First-principles data

crystal & space group & system & functional & result & measured \\
\hline
MnFe2CoNi8 & Pmm2, #25 & - & DFT-PBE & lattice constant a 3.539 Å; lattice constant b 3.572 Å; lattice constant c 10.63 Å; density 8.586 g/cm³; mean distance to the nearest neighbour 2.487 Å & - \\
HfNbTi2O8 & Pmmm, #47 & -2% (100) biaxial strain & DFT-PBE & lattice constant a 3.124 Å; lattice constant b 6.545 Å; lattice constant c 6.642 Å; density 6.055 g/cm³; mean distance to the nearest neighbour 1.994 Å; shortest distance from Hf to its first shell of neighbours 2.043 Å & - \\
HfTi3CN & Amm2, #38 & uniaxial strain ε = -1% along [100] & DFT-PBEsol & lattice constant a 3.087 Å; lattice constant b 6.994 Å; lattice constant c 7.305 Å; density 7.331 g/cm³; mean distance to the nearest neighbour 2.102 Å; shortest distance from C to its first shell of neighbours 2.086 Å & - \\
Ni3Ag3Sn2 & Pmm2, #25 & - & DFT-PBE & lattice constant a 4.456 Å; lattice constant b 5.682 Å; lattice constant c 5.121 Å; density 9.440 g/cm³; mean distance to the nearest neighbour 2.688 Å; shortest distance from Ni to its first shell of neighbours 2.628 Å & - \\
SnGeSi2O8 & Pm & -1.5% biaxial strain in the (100) plane & DFT-r2SCAN & lattice constant a 4.423 Å; lattice constant b 2.820 Å; lattice constant c 8.732 Å; density 5.724 g/cm³; mean distance to the nearest neighbour 1.824 Å; shortest distance from Sn to its first shell of neighbours 1.976 Å & - \\
ordered Cd0.2Zn0.8Te & I-4m2, #119 & under 2 GPa pressure & DFT-PBEsol & lattice constant a 4.289 Å; lattice constant c 30.50 Å; density 5.991 g/cm³; mean distance to the nearest neighbour 2.616 Å; shortest distance from Te to its first shell of neighbours 2.598 Å; longest distance from Te to its first shell of neighbours 2.753 Å & - \\
AuInSSe & R3m, #160 & under 6 GPa pressure & DFT-PBE & lattice constant a 3.863 Å; lattice constant c 18.57 Å; density 8.775 g/cm³; mean distance to the nearest neighbour 2.686 Å; shortest distance from In to its first shell of neighbours 2.689 Å; longest distance from In to its first shell of neighbours 2.787 Å & - \\
In2Ga2PSb3 & P3m1, #156 & - & DFT-PBEsol & lattice constant a 4.339 Å; lattice constant c 14.32 Å; density 5.441 g/cm³; mean distance to the nearest neighbour 2.591 Å & - \\
NbWO4 & Cmmm, #65 & uniaxial strain ε = +1.5% along [001] & DFT-PBE & lattice constant a 7.011 Å; lattice constant b 7.072 Å; lattice constant c 2.840 Å; density 8.037 g/cm³; mean distance to the nearest neighbour 2.010 Å; shortest distance from W to its first shell of neighbours 1.973 Å & - \\
Lu2CoIn3 & P6_3/mmc, #194 & uniaxial strain ε = +1.2% along [0001] & DFT-PBEsol & lattice constant a 5.731 Å; lattice constant c 8.751 Å; density 10.05 g/cm³; mean distance to the nearest neighbour 2.871 Å; shortest distance from In to its first shell of neighbours 2.733 Å; longest distance from In to its first shell of neighbours 3.336 Å & - \\
TaWMo2Se8 & Pmm2, #25 & +1.2% (010) biaxial strain & PBE+D3(BJ) & lattice constant a 3.357 Å; lattice constant b 12.57 Å; lattice constant c 5.822 Å; density 8.029 g/cm³; mean distance to the nearest neighbour 2.549 Å; shortest distance from W to its first shell of neighbours 2.543 Å & - \\
NaLaTi2O6 & P4/mmm, #123 & +2% (110) biaxial strain & DFT-r2SCAN & lattice constant a 3.878 Å; lattice constant c 7.983 Å; density 4.895 g/cm³; mean distance to the nearest neighbour 2.100 Å; shortest distance from Na to its first shell of neighbours 2.694 Å; longest distance from Na to its first shell of neighbours 2.879 Å & - \\
CaMg2Bi2 & P-3m1, #164 & - & DFT-r2SCAN & lattice constant a 4.745 Å; lattice constant c 7.706 Å; density 5.600 g/cm³; mean distance to the nearest neighbour 2.995 Å & a = 4.724 Å (trigonal CaAl2Si2-type, 300 K, powder XRD), density 5.8 g/cm³ (Al2CaSi2 type, direct density measurement) \\
GaAlBN3 & P3m1, #156 & - & DFT-r2SCAN & lattice constant a 2.969 Å; lattice constant c 7.288 Å; density 4.465 g/cm³; mean distance to the nearest neighbour 1.733 Å & - \\
CdZn3SSe3 & R3m & - & DFT (LDA) & lattice constant a 7.940 Å; lattice constant c 9.765 Å; density 5.396 g/cm³; mean distance to the nearest neighbour 2.383 Å & - \\
GaAsP2 & - & freestanding sheet, uniaxially strained by +0.75% along a shortest lattice vector & DFT-PBE & lattice constant a 3.722 Å; lattice constant b 21.28 Å; mean distance to the nearest neighbour 2.347 Å; height between the outermost atoms 5.229 Å; shortest distance from P to its first shell of neighbours 2.305 Å; longest distance from P to its first shell of neighbours 2.444 Å & - \\
AlB5P6 & P-62m, #189 & under 6 GPa pressure & PBE+D3(BJ) & lattice constant a 5.707 Å; lattice constant c 6.101 Å; density 2.575 g/cm³; mean distance to the nearest neighbour 1.875 Å; shortest distance from Al to its first shell of neighbours 2.155 Å; longest distance from Al to its first shell of neighbours 2.155 Å & - \\
Pb2NCl & R-3m, #166 & - & DFT-PBE & lattice constant a 3.798 Å; lattice constant c 22.17 Å; density 8.345 g/cm³; mean distance to the nearest neighbour 2.742 Å & - \\
Ge2SiN4 & Fd-3m & - & DFT-r2SCAN & lattice constant a 8.061 Å; density 5.816 g/cm³; mean distance to the nearest neighbour 1.850 Å & - \\
SrEuAu2 & Pnma, #62 & - & PBE+U & lattice constant a 15.92 Å; lattice constant b 4.803 Å; lattice constant c 6.184 Å & - \\
Pb2SSe & - & sheet & DFT-PBEsol & lattice constant a 4.249 Å; lattice constant b 4.254 Å; mean distance to the nearest neighbour 2.721 Å; height between the outermost atoms 2.773 Å & - \\
Pr4Mn3Ge16 & P4/mmm, #123 & - & DFT-PBE & lattice constant a 6.166 Å; lattice constant c 11.72 Å & - \\
HfZrSnS6 & P3m1, #156 & under 4 GPa pressure & DFT-PBE & lattice constant a 4.420 Å; lattice constant c 11.03 Å; density 5.170 g/cm³; mean distance to the nearest neighbour 2.608 Å; shortest distance from Sn to its first shell of neighbours 2.816 Å; longest distance from Sn to its first shell of neighbours 2.829 Å & - \\
ordered WGe0.5Si1.5 & Pm, #6 & uniaxial strain ε = -3% along [001] & DFT-r2SCAN & lattice constant a 4.585 Å; lattice constant b 4.604 Å; lattice constant c 7.696 Å; density 10.72 g/cm³; mean distance to the nearest neighbour 2.540 Å; shortest distance from Si to its first shell of neighbours 2.509 Å & - \\